compound	symmetry	method	remark	magnetic moment per atom [μ_B/atom]	experiment
hexagonal GdNiSb	No. 194	r2SCAN	-	2.4	-
rhombohedral AsP3	No. 160	HSEsol	-	0.0	-
hexagonal LaZnIn	No. 194	r2SCAN	-	0.0	-
CsKLaNbO5	P4/nmm	r2SCAN	-	0.0	-
orthorhombic Li2Ag2SiSe4	No. 50	r2SCAN	-	0.0	-
tetragonal Zr3CoZn2	No. 123	r2SCAN	-	0.0	-
hexagonal MnRhP	No. 189	PBE	-	1.0	saturation moment per atom = 1 μB (4.2 K, magnetization)
tetragonal BaIrGe2P	No. 107	r2SCAN	-	0.0	-
hexagonal LuCo3Cu2	No. 191	r2SCAN	the magnetic order is undecided	0.7	-
monoclinic LiSrC2N	No. 6	PBEsol	-	0.0	-
hexagonal MgZr	No. 187	PBE	-	0.0	-
orthorhombic Yb2NiCu	No. 38	r2SCAN	-	0.0	-
Mn2CrSbO6	R3	PBE	-	0.0	-
tetragonal HgMoO4 (mercury(II) molybdate)	No. 82	r2SCAN	-	0.0	-
orthorhombic TlTaWO6	No. 46	HSE06	-	0.0	-
rhombohedral Ag2Ta4O11	No. 155	r2SCAN	-	0.0	-
MoSi2-type Ti2Zn	I4/mmm	r2SCAN	-	0.0	-
TiCl3	C2/c	r2SCAN+U+rVV10	-	0.2	-
rhombohedral Sr3Ge2O4Te3	No. 160	r2SCAN+rVV10	-	0.0	-
MgCr2O7	Ama2	PBE	-	0.0	-
Sr2GdTaO6	P21/c	r2SCAN	the magnetic order is undecided	0.7	-
NaInSn	R-3	r2SCAN	-	0.0	-
orthorhombic MgSnN2 (magnesium tin nitride)	No. 26	HSE06	-	0.0	-
NaCuS	P4/nmm	HSE06	-	0.0	-
LuAgZnTe3	R3m	r2SCAN+rVV10	-	0.0	-
tetragonal GdRh2Si2	No. 139	r2SCAN+rVV10	-	0.0	-
NH4FeCl4	I41/a	r2SCAN+rVV10	-	0.0	-
monoclinic BeSiBN3	No. 9	r2SCAN	-	0.0	-
Hf2ZrS6	P-31m	r2SCAN+rVV10	-	0.0	-
orthorhombic MgAsN	No. 62	r2SCAN	-	0.0	-
trigonal ThSbSe2	No. 164	r2SCAN+rVV10	-	0.0	-
hexagonal AlF3 (aluminium fluoride)	No. 191	r2SCAN	-	0.0	-